DFT results

At the HISS level, Ag2 Cu21 Ir1 (P2/m, #10) shows a near-Fermi-level density of states (DOS, window half-width ≈ 0.4 eV) of 0.224 states/eV per atom.

According to DFT (r2SCAN), Co4 Mn2 Pt3 (C2/m, #12) (remark: doubtful: it relaxed to a cell whose proportions differ from the given one's by over 8%) has a near-Fermi-level density of states (DOS, window half-width ≈ 0.4 eV) of 0.646 states/eV per atom, an electron spin polarization in an energy window around E$_{F}$ of -46.88 % and a largest local spin magnetic moment μ$_{spin}$ of 3.834 μ_B.

According to DFT (r2SCAN), Al1 Pt5 (C2/m, #12) has a near-Fermi-level density of states (DOS, window half-width ≈ 0.4 eV) of 0.742 states/eV per atom.

At the WC level, barium replacing strontium (8-fold site) in Al1 Sr6 Zn5 (Cmmm, #65) (16.7% Ba doping) shows a near-Fermi-level density of states (DOS, window half-width ≈ 0.4 eV) of 0.686 states/eV per atom.

According to DFT-PBEsol, Ni8 Sc1 Ti3 (R3m, #160) has a near-Fermi-level density of states (DOS, window half-width ≈ 0.4 eV) of 1.158 states/eV per atom.

At the DFT-PBEsol level, Pd1 Pt2 Zn3 Zr3 (P31m, #157) shows a near-Fermi-level density of states (DOS, window half-width ≈ 0.4 eV) of 0.615 states/eV per atom.

According to OFR2, Co2AlGe (P4/mmm) has a near-Fermi-level density of states (DOS, window half-width ≈ 0.4 eV) of 0.519 states/eV per atom.

According to hybrid DFT (HSE06), rhodium replacing cobalt in Co1 In1 Sc3 (P6$_{3}$/mmc, #194) (1 out of 6) has a near-Fermi-level density of states (DOS, window half-width ≈ 0.4 eV) of 0.577 states/eV per atom.

According to SCAN, L21 MnRu$_{2}$Sb has a near-Fermi-level density of states (DOS, window half-width ≈ 0.4 eV) of 0.518 states/eV per atom, an electron spin polarization in an energy window around E$_{F}$ of 89.08 % and a largest local spin magnetic moment μ$_{spin}$ of 3.648 μ_B. Experiment gives it an ordered moment of 4.4 μB (for Mn, neutron diffraction).

At the DFT (r2SCAN) level, La2 Rh1 Si3 (P6/mmm, #191) shows a near-Fermi-level density of states (DOS, window half-width ≈ 0.4 eV) of 0.429 states/eV per atom.

At the DFT (r2SCAN) level, iron replacing rhodium in Hf2 Rh1 Ru1 (Fm-3m, #225) (1 out of 8) (remark: doubtful) shows a near-Fermi-level density of states (DOS, window half-width ≈ 0.4 eV) of 0.629 states/eV per atom, a total spin moment per cell of 2.214 μ_B and a largest local spin magnetic moment μ$_{spin}$ of 1.886 μ_B.

At the DFT (LDA) level, Mn4 Ti3 V1 (P4/mmm, #123) shows a near-Fermi-level density of states (DOS, window half-width ≈ 0.4 eV) of 1.021 states/eV per atom.

At the hybrid DFT (HSE06) level, copper replacing platinum in fluorite-type PtSn$_{2}$ (25% Cu doping) (remark: doubtful) shows a near-Fermi-level density of states (DOS, window half-width ≈ 0.4 eV) of 0.324 states/eV per atom.

At the hybrid DFT (HSE06) level, Bi1 C2 Zn1 Zr4 (P-6m2, #187) shows a near-Fermi-level density of states (DOS, window half-width ≈ 0.4 eV) of 0.439 states/eV per atom.

According to optB88-vdW, Ag3 Au4 Cd2 (C2/m, #12) (remark: doubtful) has a near-Fermi-level density of states (DOS, window half-width ≈ 0.4 eV) of 0.260 states/eV per atom.

According to MS-B86bl, Cr1 Mo2 N6 Ta2 W1 (Cm, #8) has a near-Fermi-level density of states (DOS, window half-width ≈ 0.4 eV) of 0.388 states/eV per atom.